Calculated properties

crystal	symmetry	functional	result	experiment
D022 Ni3V	I4/mmm	BLYP	formation energy -0.24 eV/atom	-
calcite-type CdCO3	-	PET-OMATPES (a learned potential that was trained on r²SCAN), at its own relaxed structure and not DFT's	volume 11.5 Å³/atom	volume = 11.39 Å³/atom (diffraction)
cubic Rb2TeBr6	-	HSE06+D3	formation energy -1.16 eV/atom	-
K4Nb2S11	Pca21	PBE0	formation energy -1.03 eV/atom	-